compound  space group  case  method  calculated band gap Eg [eV]  experiment
hexagonal niobium monosulfide  #187  +0.75% [11̄00] uniaxial strain  HISS  0.00  -
trigonal Zn₂MgO₃  #156  -  evGW0@r2SCAN  3.47  Zn2MgO3 (alloy, P63mc): band gap = 3.99 eV (film, optical transmission)
rhombohedral Pb₇S₆Te  #166  -  PBEsol  0.27  -
monoclinic indium disilicate  #12  -3% (010) biaxial strain  DD-RSH-CAM  6.67  -
tetragonal Sr₃AsClBr₂  #123  -  TM  1.54  -
monoclinic InAlGa₄Sc₂O₁₂  #5  -2% [100] uniaxial strain  DD-r2SCANH  5.54  -
trigonal BiBaPO₆  #149  -  HSE06  3.11  -
Mo3AlC2  P63/mmc  -  HSE06  0.00  -
monoclinic CF₂OS  #14  -  DD-r2SCANH+SOC  7.11  -
orthorhombic Ag₂CoSc₃  #65  +2.4% equibiaxial strain in (001), other strain components zero  HISS  0.00  -
cubic Cr₃Ge  #225  -1% (111) biaxial strain  PBEsol  0.00  unstrained Cr3Ge (A15, Pm-3n): band gap = 0 eV (a metal, no gap)
monoclinic BiSbTe₂O₇  #15  -  PBEsol  2.25  -